Within r2SCAN meta-GGA, NbAl5 (space group P6322) is found to have a calculated Eg of 0.00 eV. dolomite CaMgC2O6 (space group R-3) (uniaxially strained by +0.5% along [0001]) was studied in DD-RSH-CAM, where its calculated Eg equals 10.17 eV. V3In (space group P4/mmm) was studied in HSE06 hybrid DFT, where its calculated Eg equals 0.00 eV. In the lab, V3In (A15, Pm-3n) shows a band gap of 0 eV (a metal, no gap). Ba2H2AtCl (space group P4mm) was studied in HSE06 hybrid DFT, where its calculated Eg equals 4.17 eV. Within rev-vdW-DF2, FrRhF6 (space group R-3) is found to have a calculated Eg of 0.00 eV. Within HSE06 hybrid DFT, InRuAs (space group P-62m) (lattice parameters set to MgRuAs values) is found to have a calculated Eg of 0.00 eV. Pb4S3Te (space group Amm2) was studied in PBEsol0, where its calculated Eg equals 1.50 eV. ZrNbAs (space group I4/mmm) (lattice parameters set to ZrNbSb values) was studied in r2SCAN meta-GGA, where its calculated Eg equals 0.00 eV. PbZn3SSe3 (space group Cm) was studied in HSE06 hybrid DFT, where its calculated Eg equals 1.69 eV. RbK2TlBr4 (space group P2/m) (under biaxial strain of +3.6% in the (001) plane) was studied in r2SCAN meta-GGA, where its calculated Eg equals 4.16 eV. Within HSE06 hybrid DFT, CsLaTe2 (space group R3m) (uniaxially strained by -2.4% along [11-20]) is found to have a calculated Eg of 2.23 eV. PbMgSeTe (space group R3m) was studied in GGA-PBEsol, where its calculated Eg equals 0.43 eV. KAgB2O4 (space group Cm) was studied in GGA-PBEsol, where its calculated Eg equals 2.98 eV. Within optB88-vdW, Cs3RbAu2P2 (space group Pm) (+3% (001) biaxial strain, out-of-plane dimension fixed) is found to have a calculated Eg of 0.90 eV. Within HSE06 hybrid DFT, SrPt2Al (space group R-3m) is found to have a calculated Eg of 0.00 eV. Within HISS, NiPbO3 (space group R-3) (remark: doubtful: it relaxed to a cell whose proportions differ from the given one's by over 8%) is found to have a calculated Eg of 2.36 eV. Ga2SnTe (space group I-42d) was studied in evGW0@r²SCAN, where its calculated Eg equals 0.83 eV. TaNbCN (space group Imm2) was studied in DFT-LDA, where its calculated Eg equals 0.00 eV. Ca2TaO4 (space group I4/mmm) (pressurized to 2 GPa) was studied in GGA-PBEsol, where its calculated Eg equals 0.00 eV. Pb4ZnS4Se (space group R3m) was studied in HSE06 hybrid DFT, where its calculated Eg equals 1.38 eV. Within WC, CaGeO (space group P4/nmm) is found to have a calculated Eg of 0.00 eV. beta-Si3N4 (uniaxially strained by -2.25% along [11-20]) was studied in r²SCANh, where its calculated Eg equals 5.64 eV. Experiment gives unstrained Si3N4 (amorphous) a band gap of 5.0 eV (stoichiometric). Within evGW0@PBEsol, GaAl3N4 (space group P-4m2) is found to have a calculated Eg of 4.60 eV. Experimentally, GaAl3N4 (alloy, P63mc) has a band gap of 5.2 eV (film, doped, 295 K, photoluminescence). Within HSE06 hybrid DFT, AuAgSn (space group P4/nmm) is found to have a calculated Eg of 0.00 eV. Within HSE06 hybrid DFT, VTaNbC3 (space group C2) is found to have a calculated Eg of 0.00 eV. Within vdW-DF-C09, BaMgIn3 (space group I-4m2) (-1% biaxial strain in the (001) plane) is found to have a calculated Eg of 0.00 eV. Sc2PbZrO6 (space group R3) was studied in DD-r²SCANH+SOC, where its calculated Eg equals 4.66 eV. Within HSE06 hybrid DFT, Ag2InGaSe4 (space group I-4) is found to have a calculated Eg of 1.20 eV. As measured, AgGa0.5In0.5Se2 (alloy, I-42d) has a band gap of 1.4 eV (optical transmission edge). Within CAM-B3LYP, In2Al2PBi3 (space group P3m1) (lattice parameters set to In2Al2PSb3 values) is found to have a calculated Eg of 1.69 eV. Cu2CdTiS4 (space group I-42m) (-1.5% uniaxial strain along [100], other dimensions held) was studied in HSE06 hybrid DFT, where its calculated Eg equals 1.76 eV. Within GGA-PBEsol, AcHgO6I (space group P312) (+3% biaxial strain in the (0001) plane, other dimensions held) is found to have a calculated Eg of 1.21 eV. Within HSE06+D3(BJ), Al2Ga2TeSe2S (space group Pm) is found to have a calculated Eg of 1.62 eV.